Calculated properties

orthorhombic perovskite LaScO3, +2.4% [010] uniaxial strain | GW (G₀W₀@r²SCAN) | computed electronic band gap 6.5 eV [experimental value: unstrained LaScO3 (Pnma): band gap = 6.0 eV (onset of optical conductivity)]